Computed values

* Ni4GeSi (space group Pmn21), (1 0 0) surface plane, film thickness 5.6 Å: r²SCAN+SOC mean density of states in a window of roughly ±0.2 eV centred on EF 0.609 states/eV per atom
* perovskite barium stannate: LDA V/N 13.6 A^3/atom; vs measured: volume = 13.87 Å³/atom (diffraction)
* InAl5As6 (space group P-3m1), neutral fluorine interstitial defect (F_{i}), 36 atoms per supercell, pure elements as reference: GGA-PBE E_form -2.75 eV
* MgZn4O5 (space group Cm): SevenNet-0 (machine-learned potential) Voigt–Reuss–Hill shear modulus 38.88 GPa, Hill-averaged Young's modulus 105.8 GPa, Poisson's ratio νH in the Hill approximation 0.360, vL (polycrystal) 6.023 km/s, polycrystalline shear wave velocity 2.816 km/s, elastic-constant Debye temperature TD 407.9 K
* AlInGa2O6 (space group R3): PBEsol+D3(BJ) mh* (harmonic average over directions) 1.600 m₀
* Al5P4As (space group R3m): GGA-PBE bulk modulus B0 79 GPa
* SnGe4Te5 (space group R3m): rev-vdW-DF2 a-axis length 4.263 angstrom, unit-cell parameter c 54.33 angstrom
* Y2Hf2O7 (yttrium hafnate) (space group C2/m), (0 1 0) surface plane, film thickness 14.1 Å: GGA-PBEsol surface energy γ 1.30 J/m²